{"formula": "Sc2Re2C3", "sg": "C2/m, No. 12", "xc": "r2SCAN+rVV10", "average volume per atom [Å³/atom]": 12.7}
{"formula": "ordered ZrGa0.5Al2.5", "sg": "Immm, No. 71", "xc": "r2SCAN", "average volume per atom [Å³/atom]": 17.1}
{"formula": "Hg2S3O10", "sg": "P2/c, No. 13", "xc": "r2SCAN", "average volume per atom [Å³/atom]": 15.9}
{"formula": "Ra3Mg2Hg", "sg": "P-3m1", "xc": "PBEsol", "average volume per atom [Å³/atom]": 40.4}
{"formula": "LaV2B6", "sg": "Immm, No. 71", "xc": "r2SCAN", "average volume per atom [Å³/atom]": 10.0}
{"formula": "ScWTcOs", "sg": "P4/nmm, No. 129", "xc": "r2SCAN", "average volume per atom [Å³/atom]": 15.8}
{"formula": "cubic BaF2", "sg": "Fm-3m", "measured": "volume 19.86 Å³/atom (diffraction)", "xc": "r2SCAN+rVV10", "average volume per atom [Å³/atom]": 19.5}
{"formula": "Th4MoReC4", "sg": "Cm, No. 8", "xc": "r2SCAN", "average volume per atom [Å³/atom]": 18.6}
{"formula": "Na2PtSe2", "sg": "Cmc21", "xc": "HSE06", "average volume per atom [Å³/atom]": 22.8}
{"formula": "K3BaMgSn", "sg": "P4/nmm", "xc": "r2SCAN", "average volume per atom [Å³/atom]": 54.2}
{"formula": "Ba2CaBr6", "sg": "P-62m, No. 189", "xc": "r2SCAN", "average volume per atom [Å³/atom]": 31.4}
{"formula": "CdSn4Te5", "sg": "P3m1, No. 156", "xc": "r2SCAN+rVV10", "average volume per atom [Å³/atom]": 32.9}
{"formula": "AgTmTe2", "sg": "P3m1, No. 156", "xc": "r2SCAN+rVV10", "average volume per atom [Å³/atom]": 30.7}
{"formula": "La2GeSiSe", "sg": "R3m, No. 160", "xc": "r2SCAN+rVV10", "average volume per atom [Å³/atom]": 25.0}
{"formula": "Ca2Sb", "sg": "I4/mmm", "measured": "Ca2Sb (I4mm): volume 30.04 Å³/atom (diffraction)", "xc": "r2SCAN+rVV10", "average volume per atom [Å³/atom]": 31.2}
{"formula": "YThP2", "sg": "P4/mmm, No. 123", "xc": "PBEsol", "average volume per atom [Å³/atom]": 23.4}
{"formula": "ZrTiNb2", "sg": "Fm-3m", "xc": "r2SCAN", "average volume per atom [Å³/atom]": 18.9}
{"formula": "K2SeS2", "sg": "Cmc21, No. 36", "xc": "r2SCAN+rVV10", "average volume per atom [Å³/atom]": 27.1}
{"formula": "LiGaTiS4", "sg": "I-4, No. 82", "xc": "r2SCAN", "average volume per atom [Å³/atom]": 22.7}
{"formula": "La3ThO", "sg": "Pm-3m, No. 221", "case": "spin-unpolarized", "xc": "r2SCAN", "average volume per atom [Å³/atom]": 27.5}
{"formula": "YCl3", "sg": "R-3c, No. 167", "measured": "YCl3 (C2/m): volume 31.05 Å³/atom (diffraction)", "xc": "r2SCAN+rVV10", "average volume per atom [Å³/atom]": 27.4}
{"formula": "Li2Mo3Ir15", "sg": "Cmmm", "xc": "PBEsol", "average volume per atom [Å³/atom]": 13.9}
{"formula": "Na3SbS3", "sg": "P213, No. 198", "xc": "r2SCAN", "average volume per atom [Å³/atom]": 23.2}
{"formula": "Ca3SbN", "sg": "P63/mmc, No. 194", "measured": "Ca3SbN (Pm-3m): volume 22.87 Å³/atom (diffraction)", "xc": "r2SCAN", "average volume per atom [Å³/atom]": 22.9}